First-principles data

[r2SCAN] tetragonal Ca2LiMg (#123): volume = 31.8 A^3/atom
[r2SCAN] tetragonal GaLiO2 (#141): volume = 8.6 A^3/atom [experiment: GaLiO2 (Pna21): volume 10.75 Å³/atom (diffraction)]
[r2SCAN] Ti2CoH6 (Fm-3m): volume = 6.6 A^3/atom
[r2SCAN+U] orthorhombic CoMn2O4 (#63): volume = 9.7 A^3/atom
[r2SCAN] MgSnF6 (R-3): volume = 13.4 A^3/atom
[r2SCAN] tetragonal Ac4O5Te (#119): volume = 22.7 A^3/atom
[PBE] Ca2CrVO6 (P21/c): volume = 10.8 A^3/atom
[r2SCAN] CuHgO2 (P21/c): volume = 13.1 A^3/atom
[r2SCAN] trigonal CoMn3Ni2Sb3 (#156): volume = 16.9 A^3/atom
[r2SCAN] tetragonal AlMg2Pt3 (#123): volume = 15.1 A^3/atom
[r2SCAN] tetragonal Ba3In2O6 (#139): volume = 17.4 A^3/atom [experiment: volume 17.33 Å³/atom (diffraction)]
[r2SCAN+U] orthorhombic Cl5NiTl3 (#63): volume = 26.7 A^3/atom